DFT results

crystal & space group & case & method & remark & result & experiment \\
\hline
calcium strontium zirconium oxide (CaSrZr$_{2}$O$_{6}$) & P4/mmm & - & PBE & doubtful: it includes the strain energy of another functional's geometry & E$_{f}$ -3.4 eV per atom & - \\
lautite (AsCuS) & - & ε$_{biax}$ = +1% in the (010) plane & r²SCAN & - & average volume per atom 19 Å3/atom & unstrained AsCuS (Pnma): volume 19.37 Å³/atom (diffraction) \\
CdClHgP & Pmm2 & ε$_{biax}$ = +1.2% in the (010) plane & PBE & without LO-TO splitting & highest phonon wavenumber at q = 0 (without LO–TO splitting) 362 cm^-1 & - \\
CsSb$_{2}$Se$_{4}$ & P$\bar{1}$ & ε$_{biax}$ = +1% in the (001) plane & PBEsol & - & distance from Cs to its farthest first-shell neighbor 4.238 angstrom; out-of-plane strain normal to (001) -0.917 % & - \\